At the GGA-PBEsol level, Ti2W2CN (I-4m2) shows a DOS within ~0.2 eV of E_F of 0.753 states/eV per atom. According to LDA, YBr (P-3m1) has a DOS within ~0.2 eV of E_F of 1.380 states/eV per atom and a mean Fermi velocity ⟨v_F⟩ of 2.024 10⁵ m/s. According to GGA-PBE, W₂VN₃ (No. 174) has a DOS within ~0.2 eV of E_F of 0.823 states/eV per atom. At the AM05 level, PtAg (No. 187) (+0.75% uniaxial strain along [0001]) shows a DOS within ~0.2 eV of E_F of 0.387 states/eV per atom, a mean Fermi velocity ⟨v_F⟩ of 8.753 10⁵ m/s, an energy relative to the unstrained structure of 0.595 meV atom⁻¹ and a uniaxial stress (tension positive) of 1.719 GPa. At the r²SCAN level, InP (No. 123) (remark: doubtful) shows a DOS within ~0.2 eV of E_F of 0.476 states/eV per atom and a mean Fermi velocity ⟨v_F⟩ of 10.88 10⁵ m/s. According to GGA-PBE, Ta3Nb3Pb2 (R32) has a DOS within ~0.2 eV of E_F of 1.228 states/eV per atom. According to GGA-PBEsol, Ni2AuSn (Cmcm) has a DOS within ~0.2 eV of E_F of 0.531 states/eV per atom. At the r²SCAN level, WNb₂C₃ (No. 164) (+2% biaxial strain in the (0001) plane) shows a DOS within ~0.2 eV of E_F of 0.402 states/eV per atom. At the GGA-PBEsol level, La₂Pd₂GaAs (No. 44) (on the lattice of La2Ni2GaAs) shows a DOS within ~0.2 eV of E_F of 0.538 states/eV per atom. According to GGA-PBE, Ru₇Co (No. 123) has a DOS within ~0.2 eV of E_F of 1.081 states/eV per atom. At the GGA-PBEsol level, VNbCN (No. 160) (on the lattice of TaNbCN) shows a DOS within ~0.2 eV of E_F of 0.482 states/eV per atom, a mean Fermi velocity ⟨v_F⟩ of 4.073 10⁵ m/s, an orientationally averaged unscreened plasma frequency of 4.637 eV, a basal-plane Drude plasma energy ħω_p of 5.194 eV, a c-axis Drude plasma frequency of 3.247 eV and a product of resistivity and electron mean free path, averaged over directions of 10.24 10⁻¹⁶ Ω m². At the WC level, fcc Ag shows a DOS within ~0.2 eV of E_F of 0.276 states/eV per atom and a mean Fermi velocity ⟨v_F⟩ of 13.89 10⁵ m/s. According to SCAN, α-Ta₂C (No. 164) has a DOS within ~0.2 eV of E_F of 0.230 states/eV per atom. At the r²SCAN level, cubic Laves phase ZrW₂ shows a DOS within ~0.2 eV of E_F of 0.422 states/eV per atom. According to GGA-PBE, Ta₂Nb₂AsP₃ (No. 5) (-2% uniaxial strain along [100]) (remark: doubtful) has a DOS within ~0.2 eV of E_F of 0.109 states/eV per atom. According to GGA-PBEsol, RuPtInSb (No. 8) (+1.2% biaxial strain in the (001) plane) has a DOS within ~0.2 eV of E_F of 0.481 states/eV per atom. At the GGA-PBE level, TiNi₂Al₃ (No. 164) shows a DOS within ~0.2 eV of E_F of 0.825 states/eV per atom. According to GGA-PBEsol, B2 MgAg (at 6 GPa) has a DOS within ~0.2 eV of E_F of 0.261 states/eV per atom, a mean Fermi velocity ⟨v_F⟩ of 13.44 10⁵ m/s and a melting temperature T_m of 1438 K. Experimentally, MgAg (Pm-3m) at ambient pressure has a melting point of 1093 K. At the GGA-PBE level, Fe₂Pt₃Ni (No. 10) (+4.5% shear strain between [001] and [010]) shows a DOS within ~0.2 eV of E_F of 0.960 states/eV per atom, a spin polarisation near the Fermi level of -54.80 %, a largest on-site spin moment of 2.998 μB, an energy relative to the unstrained structure of 6.207 meV atom⁻¹ and a shear stress of 3.177 GPa. According to LDA, LaTe (No. 186) (remark: doubtful: it relaxed to a cell whose proportions differ from the given one's by over 8%) has a DOS within ~0.2 eV of E_F of 1.641 states/eV per atom, a mean Fermi velocity ⟨v_F⟩ of 1.918 10⁵ m/s and a ΔE relative to the B1 phase of 700.4 meV atom⁻¹. According to RPBE+SOC, Ni₃Se₂ (No. 155) (on the lattice of Ni3S2) has a DOS within ~0.2 eV of E_F of 0.338 states/eV per atom. At the GGA-PBE level, CoCu (No. 156) (-1.5% biaxial strain in the (0001) plane) shows a DOS within ~0.2 eV of E_F of 0.688 states/eV per atom, a spin polarisation near the Fermi level of -51.50 %, a largest on-site spin moment of 1.621 μB, an energy relative to the unstrained structure of 6.633 meV atom⁻¹ and an average in-plane stress (σ_xx + σ_yy)/2 (tensile > 0) of -6.185 GPa. According to GGA-PBE, Au₃AgIn (No. 156) has a DOS within ~0.2 eV of E_F of 0.320 states/eV per atom. According to PBE+D3(BJ), K3Rb3Bi2 (P-6m2) has a DOS within ~0.2 eV of E_F of 0.061 states/eV per atom.